Computed values

* Al2PAs [R3m]: GW (G0W0@PBE) computed E_g 2.08 eV
* monoclinic ordered WSe0.5Te1.5 [C2/m]: rev-vdW-DF2 (remark: doubtful) m_e* 0.47 m_0
* rhombohedral Al7PAs6 [R3]: GGA-PBEsol hole eff. mass (directional harmonic avg.) 0.251 m_0, G_VRH 40.38 GPa, E_VRH 102.5 GPa, second-order elastic constant C11 135.9 GPa, second-order elastic constant C12 47.67 GPa
* rhombohedral Mo6NaSe8 [R-3], +1% biaxial strain in the (10-10) plane: MACE-MPA-0 (machine-learned potential) elastic strain energy 0.931 meV atom⁻¹, avg. in-plane stress (+ = tension) 0.682 GPa
* PdCoSi2 [P4/mmm]: r²SCAN (remark: doubtful: it includes the strain energy of another functional's geometry) E_f -0.20 eV atom⁻¹
* Ti3Pb [P63/mmc], +1.2% biaxial strain in the (0001) plane: GGA-PBEsol cell volume per atom 18.2 Å^3/atom
* B1 ZrN: r²SCAN DOS near E_F (about ±0.2 eV) 0.317 states/eV per atom, ⟨v_F⟩ 10.62 10⁵ m/s
* Mg3ZnO4 [P4/mmm]: revPBE+U+D3(BJ)-ATM ΔE (vs. R-3m phase) 0.39 meV atom⁻¹
* Ga4AlAs5 [Imm2], -0.75% uniaxial strain along [100]: GGA-PBEsol cell volume per atom 22.9 Å^3/atom
* Cd2Zn2S3Se [P3m1], +3% biaxial strain in the (0001) plane: GLLB-SC computed smallest valence-to-conduction band gap at the same k-point 2.364 eV
* rhombohedral GeGa2Te4 [R-3m], +2.4% biaxial strain in the (0001) plane, other dimensions held: rev-vdW-DF2 (remark: doubtful) elastic strain energy 9.379 meV atom⁻¹
* zinc-blende CuCl, -1.5% biaxial strain in the (110) plane: GGA-PBEsol elastic strain energy 1.208 meV atom⁻¹, avg. in-plane stress (+ = tension) -0.649 GPa
* SrHfMn2Ga10 [Pmmm], -1.2% biaxial strain in the (001) plane: LDA maximum distance from Mn to its first-shell neighbors 2.465 Å, strain perpendicular to the (001) plane 0.669 %
* HfSnO4 [Cmmm], +1.6% biaxial strain in the (100) plane: PBE0@PBE computed E_g 4.47 eV
* trigonal ordered Si0.5Ge0.5 [P-3m1]: Tersoff (force field) (remark: without LO-TO splitting) highest Γ-point phonon frequency 507 1/cm [measured: Si0.5Ge0.5 (diamond-type random alloy, Fd-3m): highest zone-centre phonon 490 cm⁻¹ (film, 300 K, Raman scattering)]
* LiMnBi2 [P4/nmm]: GGA-PBEsol (remark: not the ground state) cell volume per atom 22.9 Å^3/atom
* GaS [P-6m2], +3% biaxial strain in the (0001) plane, other dimensions held: PBE+D3(BJ) computed smallest valence-to-conduction band gap at the same k-point 1.034 eV [measured: unstrained GaS (hexagonal layered, P63/mmc): smallest direct gap 3.1 eV]
* Zn4PTe2Br [Pmm2]: PBE0@PBE computed E_g 2.31 eV
* tetragonal Ti2PbSrO6 [P4/mmm], +0.75% biaxial strain in the (001) plane: revTPSS (remark: doubtful) hole eff. mass (directional harmonic avg.) 1.616 m_0
* spinel Cr2ZnO4, -2.4% biaxial strain in the (001) plane: LDA+U (remark: not the ground state) net magnetic moment μ 0.86 μB per atom
* orthorhombic SnTiGe2O8 [Cmmm]: GGA-PBE hole eff. mass (directional harmonic avg.) 1.630 m_0
* tetragonal PdPtCo2 [P4mm], -2.4% biaxial strain in the (110) plane: SevenNet-l3i5 (machine-learned potential) cell volume per atom 13.3 Å^3/atom
* HfWO5 [Pm], -1.2% uniaxial strain along [001]: r²SCAN elastic strain energy 0.561 meV atom⁻¹, uniaxial stress (tension positive) -1.157 GPa
* In2BSb3 [P-3m1], +1% biaxial strain in the (11-20) plane: GGA-PBEsol cell volume per atom 23.6 Å^3/atom